Calculated properties

Nb<sub>3</sub>VC<sub>3</sub>Si (space group P3m1, no. 156) was studied in DFT (PBEsol), where its D(E) averaged from about 0.4 eV below to about 0.4 eV above E<sub>F</sub> equals 0.491 states/eV per atom.
Within r2SCAN meta-GGA, intermetallic Pt<sub>3</sub>Fe<sub>2</sub>Ni (space group Pmm2, no. 25) (on the lattice of Mn3Fe2Ni) is found to have a D(E) averaged from about 0.2 eV below to about 0.2 eV above E<sub>F</sub> of 0.685 states/eV per atom, a spin polarization near E<sub>F</sub> of -6.34 % and a largest local spin magnetic moment μ<sub>spin</sub> of 2.731 μ_B.
Within PBE+D3(BJ), In<sub>3</sub>Ga<sub>3</sub>S<sub>2</sub>Se<sub>4</sub> (space group Cm, no. 8) is found to have a cell length a of 16.31 Å, a unit-cell parameter b of 3.839 Å, a unit-cell parameter c of 11.96 Å, a D<sub>calc</sub> of 5.018 g cm⁻³, a mean nearest-neighbour distance of 2.507 Å and a cell angle beta (conventional cell) of 124.4 °.
BaSrNbTiO<sub>6</sub> (space group Pmmm, no. 47) was studied in optB88-vdW (remark: doubtful: it includes the strain energy of another functional's geometry), where its enthalpy of formation equals -3.4 eV/atom.
Mg<sub>2</sub>CdHgTe<sub>4</sub> (magnesium cadmium mercury telluride) (space group Cm, no. 8) (+2% biaxial strain in the (010) plane, other dimensions held) was studied in HSE06@PBE, where its calculated E<sub>g</sub> equals 1.4 eV.
Within r2SCAN meta-GGA, 2H-silicon (+1.2% biaxial strain in the (0001) plane) is found to have a lowest Γ-point phonon frequency excluding acoustic modes (imaginary reported as negative) of 109.6 cm^-1.
Within GW (G₀W₀@PBE), Sc<sub>2</sub>GaAlO<sub>6</sub> (scandium gallium aluminum oxide) (space group P-6m2, no. 187) (-3% biaxial strain in the (0001) plane) is found to have a calculated E<sub>g</sub> of 5.6 eV.
ScInN2 (space group Pmn21) was studied in DFT (PBEsol), where its bulk modulus B<sub>0</sub> equals 141 GPa.
Within r2SCAN meta-GGA, ordered In<sub>0.5</sub>Ga<sub>0.5</sub>N (space group P3m1, no. 156) (+1.5% biaxial strain in the (11-20) plane) is found to have a conduction-band effective mass of 0.07 mₑ.
Within DFT (PBEsol), a 2D sheet of nickel bromide (+2% uniaxial strain in its plane, at right angles to a shortest lattice vector) is found to have a largest local spin magnetic moment μ<sub>spin</sub> of 1.336 μ_B, an elastic strain energy of 2.079 meV per atom and a uniaxial stress (tension positive) of 0.941 N/m.
Within DFT (PBE), CdZnSSe (space group Cm) (-3% biaxial strain in the (010) plane) is found to have a cell length a of 14.81 Å, a unit-cell parameter b of 4.232 Å, a unit-cell parameter c of 9.549 Å, a D<sub>calc</sub> of 4.985 g cm⁻³, a mean nearest-neighbour distance of 2.423 Å and a shortest bond length from Cd to its first coordination sphere of 2.530 Å.
Within r2SCAN+D3(BJ), InAu3O2 (space group Pmma) is found to have a D(E) averaged from about 0.4 eV below to about 0.4 eV above E<sub>F</sub> of 0.178 states/eV per atom.
Within DFT (PBEsol), MgZn<sub>2</sub>SSe<sub>2</sub> (space group P3m1, no. 156) is found to have a calculated E<sub>g</sub> of 1.6 eV.
TlI (space group Fm-3m) was studied in DFT (PBEsol) (remark: without LO-TO splitting), where its ω<sub>max</sub>(Γ) equals 57 cm^-1. Experimentally, TlI (CsCl type, Pm-3m) has a zone-centre TO phonon of 52 cm⁻¹.
Within PET-MAD-S 1.6 (machine-learned potential), příbramite (CuSbSe2) (space group Pnma) (+1.2% biaxial strain in the (010) plane) is found to have a volume per atom of 25 Å³ per atom.
Within PBE+D3(BJ), ordered ZnS<sub>0.5</sub>Se<sub>0.5</sub> (space group Cm, no. 8) (+5.4% shear strain between [001] and [010]) is found to have a calculated E<sub>g</sub> of 1.6 eV.
Within PBE+D3(BJ), ordered Sb<sub>2</sub>Se<sub>1.5</sub>Te<sub>1.5</sub> (space group C2/m, no. 12) (at 3 GPa) is found to have a cell length a of 19.31 Å, a unit-cell parameter b of 4.089 Å, a unit-cell parameter c of 7.005 Å, a D<sub>calc</sub> of 6.686 g cm⁻³, a mean nearest-neighbour distance of 2.857 Å and a shortest bond length from Te to its first coordination sphere of 2.934 Å.
Within GW (G₀W₀@PBE), Cs2IBr (space group R-3m) is found to have a calculated lowest direct bandgap of 6.145 eV.
intermetallic Fe<sub>2</sub>CoPdNi<sub>4</sub> (space group Pmmm, no. 47) was studied in DFT (PBEsol), where its cell length a equals 3.526 Å, its unit-cell parameter b equals 3.605 Å, its unit-cell parameter c equals 7.052 Å, its D<sub>calc</sub> equals 9.483 g cm⁻³ and its mean nearest-neighbour distance equals 2.469 Å.
Within r2SCAN+D3(BJ), B<sub>2</sub>NP (space group P3m1, no. 156) is found to have a volume per atom of 10 Å³ per atom.
Ga<sub>3</sub>Sb<sub>2</sub>As (space group P3m1, no. 156) (+0.75% biaxial strain in the (0001) plane) was studied in DFT (PBEsol), where its D(E) averaged from about 0.2 eV below to about 0.2 eV above E<sub>F</sub> equals 0.034 states/eV per atom, its elastic strain energy equals 1.037 meV per atom and its average in-plane stress (tensile positive) equals 0.910 GPa.
ordered WSe<sub>0.25</sub>S<sub>1.75</sub> (space group Cm, no. 8) (-0.8% biaxial strain in the (100) plane) was studied in PBE+D3(BJ), where its longest W–X distance (X = first-shell neighbor) equals 2.527 Å and its out-of-plane strain normal to (100) equals 0.273 %.
Within PBE+D3(BJ), Hg6PSb (space group P-6m2) is found to have a D(E) averaged from about 0.2 eV below to about 0.2 eV above E<sub>F</sub> of 0.467 states/eV per atom.
Within MACE-MPA-0 (machine-learned potential), hexagonal diamond (carbon) (+1% biaxial strain in the (0001) plane) is found to have a volume per atom of 6 Å³ per atom. Measurements on unstrained C (P63/mmc) find a volume of 5.56 Å³/atom (diffraction).